Q: What does PBE+D3(BJ) give for Ta2NiS5 [Cmcm] (-0.5% biaxial strain in the (010) plane) (remark: without LO-TO splitting)?
A: The top zone-centre optical mode is 400 cm⁻¹.
Measurements on unstrained Ta2NiS5 (orthorhombic layered, Cmcm) find a highest zone-centre phonon of 392.6 cm⁻¹ (single crystal, Raman spectroscopy).

Task: estimate the DFT-PBEsol result for sodium lanthanum titanate (NaLaTi2O6) [I-42m, no. 121] ((001)-plane biaxial strain: +1.2%).
Answer: strain energy per atom 3.067 meV per atom and average in-plane normal stress (+ tensile, − compressive) 3.754 GPa

Q: What does PET-OMAD-S (machine-learned potential) give for cubic calcium titanium oxide (at 6 GPa)?
A: The lowest zone-center optical phonon frequency (negative if imaginary) is -113.6 cm⁻¹.

Q: What does PBEsol+SOC give for AlZr2N MAX phase (remark: doubtful: it includes the strain energy of another functional's geometry)?
A: The heat of formation is -1.22 eV/atom.

Q: What does DFT-PBE give for Sn3Ni2Pr [Cmcm, no. 63]?
A: The cell volume per atom is 21.5 Å³ per atom.

Q: What does DFT-PBE give for ErCo6Ni6B6 [R-3m]?
A: The a-axis length is 9.410 angstrom and the lattice constant c is 7.343 angstrom.

Task: estimate the PBE+U result for VPdAgF6 [P31c, no. 159].
Answer: calculated band gap on the k-point mesh, which may exceed the true gap (0 if below 0.1 eV) 0.78 eV

Task: estimate the DFT-PBEsol result for IrRu4 [Cm, no. 8] (ε_[010] = +3%, uniaxial).
Answer: DOS within ~0.2 eV of EF 0.790 states/eV per atom, strain energy per atom 18.61 meV per atom and uniaxial stress σ (positive in tension) 14.36 GPa

Task: estimate the DFT-PBE result for Hg4SeTe3 [R-3m, no. 166].
Answer: cell volume per atom 27.8 Å³ per atom

Q: What does DFT-PBEsol give for Fe2CoNi [Pmma]?
A: The maximum atom-resolved spin moment is 2.471 μB.

Task: estimate the MACE-MPA-0 (machine-learned potential) result for GaInSb2 [Cm, no. 8] (R3m ordering).
Answer: cell volume per atom 33.0 Å³ per atom

Q: What does RPBE give for Ga2Ag3Co3 [Pmmm, no. 47] (remark: doubtful: it includes the strain energy of another functional's geometry)?
A: The heat of formation is 0.17 eV/atom.

Task: estimate the PBE+D3(BJ) result for ZnCoAsCl [Cm, no. 8] (remark: not the ground state).
Answer: maximum atom-resolved spin moment 2.024 μB

Task: estimate the DFT-PBE result for Si3C2 [Cm, no. 8] (ε_[010] = +0.8%, uniaxial).
Answer: a-axis length 18.12 angstrom, cell length b 2.943 angstrom, lattice constant c 4.685 angstrom, crystal density 2.977 g/cm3, mean nearest-neighbor separation 1.861 angstrom and d_min(Si–first shell) 1.852 angstrom

Task: estimate the DFT-PBEsol result for beta-silicon nitride (ε_[1-100] = -1.2%, uniaxial).
Answer: cell volume per atom 10.4 Å³ per atom
In experiments on unstrained Si3N4 (P63/m), the volume is 10.39 Å³/atom (150 K, diffraction).

Task: estimate the GW (G₀W₀@PBE) result for cubic magnesium stannide (at 4 GPa).
Answer: calculated band gap 0.35 eV
Measurements on Mg2Sn (antifluorite, Fm-3m) at ambient pressure find a band gap of 0.33 eV (0 K).

Q: What does SCAN give for Cd2SeTe [P-4m2, no. 115] (remark: doubtful: it includes the strain energy of another functional's geometry)?
A: The heat of formation is -0.57 eV/atom.

Task: estimate the DFT-PBEsol result for ZrWMo4N6 [P3m1] (-2.4% uniaxial strain along [1-100]).
Answer: DOS within ~0.4 eV of EF 0.415 states/eV per atom, strain energy per atom 9.216 meV per atom and uniaxial stress σ (positive in tension) -12.02 GPa

Q: What does GLLB-SC give for lithium disilicate (Li2Si2O5) [Ccc2, no. 37] (remark: doubtful)?
A: The orientationally averaged effective hole mass (harmonic average) is 3.737 mₑ.

Task: estimate the revPBE result for Hf2LaKS6 [P4/mmm, no. 123].
Answer: heat of formation -1.53 eV/atom

Q: What does SevenNet-0 (machine-learned potential) give for magnesium ferrite (MgFe2O4) [I41/amd, no. 141] ((100)-plane biaxial strain: +1.6%)?
A: The cell volume per atom is 11.4 Å³ per atom.
In the lab, unstrained MgFe2O4 (P4122) shows a volume of 9.98 Å³/atom (diffraction).

Task: estimate the SevenNet-l3i5 (machine-learned potential) result for ZnHgCd2Te4 [P3m1, no. 156] (P3m1 ordering, 30% unlike pairs).
Answer: c44 11.30 GPa, largest normal-mode wavenumber at the simulation cell's Brillouin-zone center 160.7 cm⁻¹, energy relative to the P3m1 ordering with 20% unlike pairs -0.980 meV per atom, VRH Poisson's ratio 0.342, longitudinal wave velocity of the polycrystalline aggregate 2.969 km/s and aggregate shear-wave velocity VS 1.453 km/s

Q: What does DFT-PBEsol give for Co2W [I4/mmm, no. 139]?
A: The heat of formation is 0.12 eV/atom.

Task: estimate the SevenNet-l3i5 (machine-learned potential) result for fluorite-type cobalt disilicide [Fm-3m, no. 225].
Answer: cell volume per atom 12.9 Å³ per atom
Measurements on CoSi2 (Fm-3m) find a volume of 12.87 Å³/atom (diffraction).

Q: What does DFT-PBEsol give for Pb10S9Se [C2/m, no. 12]?
A: The calculated band gap is 0.18 eV.

Task: estimate the SCAN result for Au [Fm-3m].
Answer: DOS within ~0.2 eV of EF 0.275 states/eV per atom and mean Fermi velocity ⟨vF⟩ 13.95 10⁵ m/s

Task: estimate the HSE06@PBE result for B2AlP2Sb [P3m1, no. 156].
Answer: calculated Eg (direct) 1.576 eV

Task: estimate the PBE+D3(BJ) result for Mo2S3Se [Pmn21] (-3% biaxial strain in the (010) plane).
Answer: cell volume per atom 17.0 Å³ per atom

Task: estimate the DFT-PBE result for α-cristobalite silicon dioxide (ε_[110] = +2%, uniaxial).
Answer: cell volume per atom 15.7 Å³ per atom
Measurements on unstrained SiO2 (P41212) find a volume of 14.36 Å³/atom (301 K, diffraction).

Task: estimate the PET-MAD-S 1.6 (machine-learned potential) result for carbon (C) [R-3, no. 148] (remark: without LO-TO splitting).
Answer: top zone-centre optical mode 1300 cm⁻¹
Measurements on C (diamond, Fd-3m) find a highest zone-centre phonon of 1332.3 cm⁻¹ (triply degenerate, only first-order mode, Raman).

Task: estimate the DFT-PBEsol result for MoWSi4 [P4/mmm, no. 123] (ε = +2% along [110], all other strain components zero).
Answer: DOS within ~0.2 eV of EF 0.086 states/eV per atom, strain energy per atom 7.573 meV per atom and uniaxial stress σ (positive in tension) 8.961 GPa

Task: estimate the DFT-r2SCAN result for AgLiB2C2 [P-3m1, no. 164].
Answer: cell volume per atom 8.8 Å³ per atom